Computed values

crystal  space group  system  method  result  lab value
B3O2F5  P21/c, No. 14  -  GW (G0W0 from r²SCAN)  calculated bandgap energy 13.38 eV  -
Ag3TaTe4  P-43m, No. 215  temperature: 300, bands: hse06, carriers: holes, doping: 19  derived from AMSET without the carriers' screening of phonons (r²SCAN's bands fitted to HSE06's, with spin-orbit coupling), and from the phonons' Boltzmann equation (r²SCAN+rVV10)  maximum p-type thermoelectric figure of merit at room temperature (calculated κL) 0.17  -
CsCuZnTiSe4  P2, No. 3  -  HSEsol  electronic part of the relative permittivity (εel) 4.33; lowest zone-center optical phonon frequency 41 cm⁻¹; highest zone-centre phonon wavenumber with the longitudinal-optical (LO) correction 380 cm⁻¹  -
calcium orthogermanate  Cmce, No. 64  -  r2SCAN  ΔHf -2.71 eV per atom  -
Zr2CO  C2/c  -  r2SCAN  intrinsic resistivity at 300 K 24.3 μΩ-cm  -
Cs2PbSi  I41cd  -  r2SCAN  ΔHf -0.20 eV per atom  -
LiMgAlF6  P-31c  -  r2SCAN  magnetic moment 0.00 μ_B/atom  -
YInN2  R-3m, No. 166  -  HSE06  calculated bandgap energy 2.69 eV  -
NaNbO2  P63/mmc, No. 194  -  r2SCAN  average volume per atom 10.9 Å^3/atom  volume = 11.01 Å³/atom (diffraction)
BeGa4S7  C2, No. 5  -  r2SCAN  calculated bandgap energy 2.69 eV  -
Cs3(P2O2F10)(PF6)  P-1, No. 2  -  r²SCAN+rVV10  calculated bandgap energy 4.76 eV  -
Hf3InB4  P-6m2, No. 187  -  r2SCAN  magnetic moment 0.00 μ_B/atom  -
AlMoO3  R3c, No. 161  -  r²SCAN+U  maximum local moment m_max 1.72 μB; saturation magnetic polarisation Js 0.00 T; E(lowest non-FM order) − E(FM) -3 meV per magnetic atom  -
TmY7Ac8O24  P-1, No. 2  -  r2SCAN  static dielectric constant κ 31.1  -
L12-ordered CoPt3  -  -  r²SCAN, quasi-harmonic to first order  r²SCAN orientation-averaged coefficient of linear thermal expansion at room temperature 9.5 ppm/K; average linear thermal expansion coefficient from 300 to 1000 K calculated with r2SCAN 9.8 ppm/K; average Grüneisen parameter at room temperature (r2SCAN) 2.44; thermal pressure coefficient αK_T at room temperature calculated with r²SCAN 6.83 MPa/K  -
wurtzite zinc sulfide  -  temperature: 300  Boltzmann equation in r²SCAN+rVV10  mean phonon thermal conductivity κph at room temperature calculated using r2SCAN with van der Waals corrections 38.7 W/mK; κ_lat along the lowest-conductivity axis (T = 300 K, BTE, r²SCAN) 38.32 W/mK; ratio of maximum to minimum directional lattice thermal conductivity at room temperature from the Boltzmann transport equation with the r2SCAN functional 1.03; mean fractional phonon linewidth at room temperature from r²SCAN Boltzmann transport calculations 1.64 %; r2SCAN BTE coherent share of κ_lat at room temperature 0.18 %  ZnS (cubic, F-43m): thermal conductivity = 0.27 W/(cm K), or 27 W/(m K) (300 K)
Li2Zn3GeP4  P-42m  -  r²SCANh  calculated smallest direct gap 1.41 eV; crystallographic density Dx 3.89 g cm⁻³; energy relative to the most stable decomposition products 56 meV per atom  -
Cs2(NO3)Br  Pnma, No. 62  (101)-oriented surface  r²SCAN+rVV10  specific surface energy 0.24 J/m²  -
Sc2BSe  P63/mmc, No. 194  -  PBEsol  crystallographic density Dx 4.38 g cm⁻³; energy relative to the most stable decomposition products 263 meV per atom; total density of states (TDOS) at EF 0.53 per eV per atom  -
BePt4S5  I-4m2, No. 119  temperature: 300  Boltzmann equation in the hybrid HSE06  direction-averaged lattice thermal conductivity κ_lat at room temperature from the HSE06 phonon BTE 57.90 W/mK; smallest principal value of the HSE06 BTE lattice thermal conductivity tensor at room temperature 28.54 W/mK; HSE06 Boltzmann-transport lattice thermal conductivity anisotropy (highest/lowest direction) at room temperature 2.54; mean relative phonon linewidth at room temperature (BTE, HSE06) 0.20 %; coherence fraction κC/κL at room temperature (HSE06, BTE) 0.00 %  -
SrRh2Sb2  P4/nmm, No. 129  (100)-oriented surface  r2SCAN  vacuum work function 3.88 eV  -
Ti3Nb2Fe4CuAs5  I-4m2, No. 119  -  r2SCAN  magnetic moment 0.00 μ_B/atom  -
RbNaMgSb  P4/nmm, No. 129  -  r2SCAN  modulus of rigidity (G) 9 GPa; E 23 GPa  -
fluorite-type lead dioxide  -  -  r2SCAN  calculated bandgap energy 0.00 eV  PbO2 (β, P42/mnm): optical gap = 1.7 eV